Calculated properties

## ordered CdSe0.5Te0.5 in No. 156
r2SCAN meta-GGA results
energy relative to the R-3m phase: -136.8 meV per atom

## HfZrSnS6 in P3m1, +1% biaxial strain in the (0001) plane
HSE06@PBE results
calculated energy gap: 1.76 eV

## TiNiGeSi in No. 6, under biaxial strain of +1.6% in the (001) plane
DFT (PBEsol) results
mean atomic volume: 14.1 Å³ per atom

## MgCu2TiO4 in No. 12, under biaxial strain of +3% in the (100) plane
DFT (PBE) results
calculated energy gap: 1.01 eV

## B1 LaS, under biaxial strain of +2% in the (001) plane
DFT (PBE) results
remark: without LO-TO splitting
highest optical phonon frequency at Γ: 256 cm⁻¹

## ScVGe4 in F222, -0.5% biaxial strain in the (010) plane
PET-OMat-S (machine-learned potential) results
mean atomic volume: 16.5 Å³ per atom

## Ba2TiSnO6 in No. 123, -1.2% axial strain in the [001] direction
rigid-ion Morse (force field) results
mean atomic volume: 13.4 Å³ per atom

## NiAs-type NiS, under biaxial strain of -2.4% in the (0001) plane
PET-OMat-S (machine-learned potential) results
mean atomic volume: 13.0 Å³ per atom
experiment: unstrained NiS (P63/mmc): volume = 13.71 Å³/atom (300 K, diffraction)

## cubic perovskite CsMgF3, -3% axial strain in the [111] direction
DFT (PBEsol) results
calculated energy gap: 6.84 eV

## alpha-HgS, under biaxial strain of -3% in the (0001) plane
HSE06 hybrid DFT results
calculated energy gap: 1.75 eV
experiment: unstrained HgS (P3221): band gap = 2.0 eV

## Fe7Co in Im-3m
MACE-MPA-0 (machine-learned potential) results
mean atomic volume: 11.8 Å³ per atom

## RuCo in P3m1, -2% biaxial strain in the (0001) plane
PET-OMat-S (machine-learned potential) results
mean atomic volume: 12.1 Å³ per atom

## Ta2SiC in No. 123
DFT-LDA results
electronic DOS in a window of about ±0.2 eV centered on the Fermi energy: 0.472 states/eV per atom
Fermi-surface average of v_F: 6.595 10⁵ m/s

## TaSi4C5 in R3m
PET-OMAD-S (machine-learned potential) results
Voigt–Reuss–Hill shear modulus: 98.79 GPa
Young's modulus E in the Hill approximation: 256.0 GPa
second-order elastic constant C11: 409.6 GPa
second-order elastic constant C12: 93.33 GPa
second-order elastic constant C13: 108.7 GPa
second-order elastic constant C33: 441.4 GPa

## SnTi2O6 in No. 5
SevenNet-0 (machine-learned potential) results
mean atomic volume: 19.6 Å³ per atom

## CaNbAsO6 in No. 149
SCAN results
electron band mass: 0.69 m_e

## Ag2CdSiSe4 in C2
MACE-MPA-0 (machine-learned potential) results
mean atomic volume: 26.6 Å³ per atom

## ordered W0.5Mo0.5S2 in No. 187, under an applied pressure of 2 GPa
PBE+D3(BJ) results
ε(0): 12.8

## W3MoSe6Te2 in No. 25, +2% axial strain in the [001] direction
DFT (PBEsol) results
calculated lowest direct bandgap: 0.805 eV

## RuMoN2 in No. 123
DFT (PBEsol) results
electronic DOS in a window of about ±0.2 eV centered on the Fermi energy: 0.858 states/eV per atom
Fermi-surface average of v_F: 3.340 10⁵ m/s

## cubic perovskite AlLaO3, +2% axial strain in the [110] direction
DFT (PBEsol) results
elastic strain energy: 4.388 meV per atom
uniaxial stress (tension positive): 6.716 GPa

## Hg2Mn2SeTe3 in No. 156
DFT (PBE) results
ρ: 6.969 g/cm³
unit-cell edge length a: 3.681 Å
unit-cell parameter c: 19.75 Å
average distance from the Hg site to its first coordination shell: 3.716 Å

## Mn5Si3 in P63/mcm
PET-OMat-S (machine-learned potential) results
mean atomic volume: 11.7 Å³ per atom
experiment: volume = 12.44 Å³/atom (diffraction)

## PbMgFeH6 in F-43m, at 16 GPa
DFT (PBEsol) results
remark: doubtful: the gap is so narrow that the bands may be crossed or inverted
calculated energy gap: 0.10 eV